compound  space group  case  method  remark  result  lab value
TiAg  Pmma  -2.4% biaxial strain in the (010) plane  DFT-PBEsol  -  volume 16.4 Å³/atom  unstrained TiAg (P4/mmm): volume 17.17 Å³/atom (diffraction)
MgSrF$_4$  I4$_1$/a  -  DFT-r2SCAN  doubtful  hole mass (harmonic mean over directions) 8.053 m_e  -
CaSrCs$_2$Br$_6$  Fm-3m  -  DFT-r2SCAN  -  energy of formation -2.38 eV/atom  -
LaNb2Ru3  P4/mmm  +2.4% biaxial strain in the (100) plane  DFT-PBEsol  -  calculated band gap 0.00 eV  -